compound & space group & system & theory & atomic volume [Å^3/atom] & lab value \\
\hline
Zn3S2Se & P31m & - & r²SCAN & 20.6 & - \\
Cu₂ZnSiS₃Te & No. 8 & - & HISS & 20.0 & - \\
Cu₂CdGeSeTe₃ & No. 8 & +0.75% biaxial strain in the (001) plane & r²SCAN & 27.4 & - \\
Ta2Pd & I4/mmm & - & r²SCAN & 16.8 & - \\
ZrNbCSn & P-3m1 & - & LDA & 16.3 & - \\
Zr₂TaVN₄ & No. 156 & - & TPSS & 10.9 & - \\
MgRh5 & R32 & at 3 GPa & r²SCAN & 13.8 & - \\
CuAuSn & No. 139 & +4.5% uniaxial strain along [110] & AM05 & 17.9 & - \\
BaAg₂SnS₄ & No. 23 & - & r²SCAN+D3(BJ) & 24.7 & volume = 24.78 Å³/atom (diffraction) \\
CdInAsS & No. 160 & -0.75% uniaxial strain along [0001] & HSE & 27.0 & - \\
SbSeCl & Cmc21 & - & LDA & 26.3 & - \\
ordered KAl₀.₅Ga₀.₅Te₂ & No. 121 & - & SevenNet-0 (machine-learned potential) & 33.7 & - \\